Simulation summary

crystal	symmetry	system	functional	remark	result	expt.
FeCoPtNi	Pmmm	-	DFT (r2SCAN)	-	density of states N(E) averaged over approximately E_F ± 0.2 eV 0.465 states/eV per atom; spin polarization ratio near the Fermi energy -37.14 %; largest local spin magnetic moment μ_spin 3.132 Bohr magnetons	-
Ge₂Ga₂Te₅	P3̄m1	-	optB88-vdW	doubtful: it includes the strain energy of another functional's geometry	formation energy from the elements -0.2 eV atom⁻¹	-
Li₂CuCoO₃	P4₂/mnm	-	PBE+U	-	formation energy from the elements -1.5 eV atom⁻¹	-
GeSi₃	Pmm2	at 2 GPa	DFT (LDA)	-	calculated direct band gap 0.469 eV	-
Ni₂S₃O₉	P6₃/m	-	DFT (r2SCAN)	-	calculated E_g sampled on the k-grid (possibly larger than the full-zone gap, set to 0 when less than 0.1 eV) 0.66 eV	-
HfZrSi₂O₈	I4̄m2	-	PW91	-	calculated direct band gap 5.166 eV	-
Zn₂SSe	P4̄m2	+1% (001) biaxial strain	DFT (PBE)	-	a-axis lattice constant 3.994 angstrom; cell length c 5.524 angstrom; calculated density 4.557 g cm⁻³; mean distance to the closest neighbouring atom 2.408 angstrom; shortest S nearest-neighbour distance 2.387 angstrom; distance from S to its farthest first-shell neighbor 2.387 angstrom	-
ZrSiO₄	I4₁/amd	+1.5% (001) biaxial strain	HSE06@PBE	-	calculated bandgap energy 6.8 eV	unstrained ZrSiO4 (I41/amd): band gap 7.1 eV (estimate from synchrotron-excited luminescence spectra)
GeCrTe₃	-	nanosheet, +2.4% equibiaxial in-plane strain	revPBE	-	largest local spin magnetic moment μ_spin 3.131 Bohr magnetons	-
NaInB2C2	P-3m1	at 3 GPa	DFT (PBEsol)	-	a-axis lattice constant 2.808 angstrom; cell length c 9.276 angstrom; calculated density 4.809 g cm⁻³; mean distance to the closest neighbouring atom 1.985 angstrom; shortest C nearest-neighbour distance 1.622 angstrom; distance from C to its farthest first-shell neighbor 1.622 angstrom	-
CoPbH3	Cmcm	-	DFT (LDA)	-	density of states N(E) averaged over approximately E_F ± 0.2 eV 0.380 states/eV per atom	-
C15 ZrV₂	-	-	LDA+SOC	-	density of states N(E) averaged over approximately E_F ± 0.2 eV 2.006 states/eV per atom	-
CsMoF3	Pm-3m	-	DFT (LDA)	-	net magnetic moment μ 0.4 μ_B/atom	-
GeSi2O6	C222	+1.5% uniaxial strain along [010], other dimensions held	DFT (PBEsol)	doubtful	harmonic mean of the directional hole effective masses 3.089 m_0	-
Bi₂SeTe₂	-	nanosheet	PET-OMAD-S (machine-learned potential)	-	lowest zone-center optical phonon frequency (negative if imaginary) 36.54 cm^-1	-
SrHfS₃	P4mm	-	DFT (PBEsol)	-	calculated direct band gap 1.145 eV	-
fluorite-type NiSi₂	-	uniaxially strained by +2% along [111]	DFT (PBE)	-	density of states N(E) averaged over approximately E_F ± 0.2 eV 0.310 states/eV per atom; mean Fermi velocity ⟨v_F⟩ 6.655 10⁵ m/s; E(ε) − E(0) 3.171 meV atom⁻¹; σ (uniaxial, tension positive) 3.751 GPa	-
YScN2	C2/m	-	DFT (PBE)	-	formation energy from the elements -2.0 eV atom⁻¹	-
TlGeI₃	P2₁/m	-	DFT (PBEsol)	-	formation energy from the elements -0.7 eV atom⁻¹	-
Mn₂HgCd	Fm3̄m	-	DFT (PBEsol)	-	density of states N(E) averaged over approximately E_F ± 0.2 eV 0.566 states/eV per atom; mean Fermi velocity ⟨v_F⟩ 4.152 10⁵ m/s; largest local spin magnetic moment μ_spin 3.684 Bohr magnetons	-
RuCo₂PtAl₄	Cmmm	-	DFT (LDA)	doubtful: it includes the strain energy of another functional's geometry	formation energy from the elements -0.8 eV atom⁻¹	-
Ga₃N₂Sb	P3m1	using the Ga₃N₂As cell parameters	DFT (PBEsol)	-	density of states N(E) averaged over approximately E_F ± 0.4 eV 0.251 states/eV per atom	-
Al₄AsN₃	P4̄3m	-	DFT (PBEsol)	-	formation energy from the elements -0.9 eV atom⁻¹	-
NiPt	R3̄m	+2% (0001) biaxial strain	DFT (LDA)	-	density of states N(E) averaged over approximately E_F ± 0.2 eV 1.683 states/eV per atom; mean Fermi velocity ⟨v_F⟩ 2.966 10⁵ m/s; spin polarization ratio near the Fermi energy -64.42 %; largest local spin magnetic moment μ_spin 0.768 Bohr magnetons	unstrained Ni0.5Pt0.5 (alloy, Fm-3m): ordered moment 0.28 μB (for Ni, magnetic diffuse neutron scattering)
HfTeF2	P4/mmm	-	WC	-	lowest zone-center optical phonon frequency (negative if imaginary) -89.60 cm^-1	-
B2 NiAl	Pm-3m	-2% uniaxial strain along [111]	PW91	-	density of states N(E) averaged over approximately E_F ± 0.2 eV 0.416 states/eV per atom; mean Fermi velocity ⟨v_F⟩ 7.049 10⁵ m/s; E(ε) − E(0) 4.614 meV atom⁻¹; σ (uniaxial, tension positive) -6.193 GPa	-
fluorite-type CoSi₂	Fm3̄m	-0.75% (001) biaxial strain	DFT (PBEsol)	-	lowest zone-center optical phonon frequency (negative if imaginary) 333.6 cm^-1	-
ScInGa₂O₆	R3	R3 ordering, 100% unlike pairs	revPBE	-	calculated bandgap energy 2.9 eV	-
K₂GeBr₆	P4/mnc	-	DFT (PBE)	doubtful	harmonic mean of the directional hole effective masses 1.342 m_0	-
IrCo3GeSi3	R3	at 2.5 GPa	DFT (PBEsol)	without LO-TO splitting	highest optical phonon frequency at Γ 417 cm^-1	-
KLaCd₂O₄	P4/mmm	-	PBE+D3	-	density of states N(E) averaged over approximately E_F ± 0.2 eV 0.089 states/eV per atom	-
CrPI	P6̄m2	-	rev-vdW-DF2	-	calculated density 4.819 g cm⁻³; mean distance to the closest neighbouring atom 2.530 angstrom; a-axis lattice constant 3.663 angstrom; cell length c 12.45 angstrom; Cr-site bond length averaged over the 6 nearest neighbours 2.596 angstrom	-